DFT results

Zr2PdGe in P4/mmm by DFT-PBEsol => energy of formation -0.63 eV per atom
RhCuTe4 in P2/m, uniaxial [100] strain of -1.6% by DFT-HSE06 => volume 25.2 Å³ per atom
CdSnS3 in R-3 by rVV10 => energy of formation -0.55 eV per atom
GaAl3AsSb3 in Amm2, at 2 GPa by DFT-PBEsol => volume 26.6 Å³ per atom
BaPtCuGe2 in I-4m2 by PET-OMAD-S (machine-learned potential) (remark: without LO-TO splitting) => top optical phonon 211 cm⁻¹
Rb2SrPb2Se4 in C2/m by DFT-r2SCAN => hole mass (harmonic mean over directions) 1.047 m_e, highest zone-centre vibration of the computed cell 178.9 cm⁻¹
CaLa2Ru in R-3m by PET-OMat-S (machine-learned potential) => elastic constant C44 7.44 GPa, Poisson's ratio (Hill average) 0.301, longitudinal speed of sound in a polycrystal 2.652 km/s, transverse speed of sound in a polycrystal 1.415 km/s, elastic Debye temperature 142.7 K
chalcopyrite beryllium silicon nitride, -1.5% isotropic strain within the (100) plane by PBEsol on HSE06 bands+SOC => electron mobility at 300 K (normal to the strained plane) 1772 cm²/(V s), hole mobility at 300 K (mean over directions) 114.8 cm²/(V s), hole mobility at 300 K (in the strained plane, on average) 126.8 cm²/(V s), hole mobility at 300 K (normal to the strained plane) 90.88 cm²/(V s)
CaAl2Ge2 in P-3m1, at the lattice parameters of YAl2Ge2 by DFT-PBEsol (remark: without LO-TO splitting) => top optical phonon 303 cm⁻¹
MnRh2Al3 in P4/mmm, +1.5% biaxial strain in the (001) plane by HISS => density of states within about 0.2 eV of the Fermi level 0.206 states/eV per atom, spin polarisation near the Fermi level -32.94 %, largest spin moment on one atom 3.910 μB, energy relative to the unstrained cell 4.194 meV/atom, mean in-plane stress, positive in tension 3.458 GPa
Sr3As2 in P-3m1 by vdW-DF3-opt2 => lowest optical phonon at the zone centre (negative if imaginary) 88.70 cm⁻¹
Al2GaAsP2 in I-4m2 by DFT-HSE06 => lattice constant a 3.917 Å, lattice constant c 16.63 Å, density 3.391 g/cm³, mean distance to the nearest neighbour 2.389 Å, mean distance from Al to its 4 nearest neighbours 2.408 Å
BaAu2SiO3Se in P1 by r2SCAN+D3(BJ)-ATM => mean electron mass 0.49 electron masses
TiFe2Co2Au in Imm2, +1% isotropic strain within the (001) plane by DFT-PBEsol (remark: doubtful) => volume 12.5 Å³ per atom
WV2N in C2/m by DFT (LDA) => density of states within about 0.2 eV of the Fermi level 0.745 states/eV per atom, mean Fermi velocity 3.586 10⁵ m/s
N2H8AtCl in F-43m, at a pressure of 1.5 GPa by DFT-PBEsol (remark: without LO-TO splitting) => top optical phonon 3103 cm⁻¹
Mg3GeN3 in R-3 by DFT-PBEsol => elastic Debye temperature 574.7 K
BaBiBO4 in C2/m by SevenNet-l3i5 (machine-learned potential) => shear modulus (Hill average) 19.67 GPa, Young's modulus (Hill average) 50.71 GPa, Poisson's ratio (Hill average) 0.289, longitudinal speed of sound in a polycrystal 3.287 km/s, transverse speed of sound in a polycrystal 1.792 km/s, elastic Debye temperature 234.7 K
InGa3Al2N6 in Pmm2 by DFT-r2SCAN => volume 11.7 Å³ per atom
1T-PtS2 in P-3m1, +2.25% shear strain between [1-100] and [0001] by DFT (LDA) (remark: doubtful: it relaxed to a cell whose proportions differ from the given one's by over 8%; without LO-TO splitting) => top optical phonon 338 cm⁻¹ [expt.: PtS2 (P-3m1): highest zone-centre phonon = 343 cm⁻¹ (film, Raman)]
VFe2 in Immm by DFT-r2SCAN (remark: doubtful) => energy of formation -0.13 eV per atom
HfPt2Ga in P63/mmc, +1.5% isotropic strain within the (11-20) plane by DFT-HSE06 (remark: without LO-TO splitting) => top optical phonon 228 cm⁻¹
ordered Sn0.1Si0.9 in R3m, at the lattice parameters of GeSi9 by DFT-HSE06 (remark: doubtful) => computed smallest direct gap 1.102 eV
ordered Ge0.2Si0.8C in P3m1 by PET-MAD-S 1.6 (machine-learned potential) => bulk modulus 203 GPa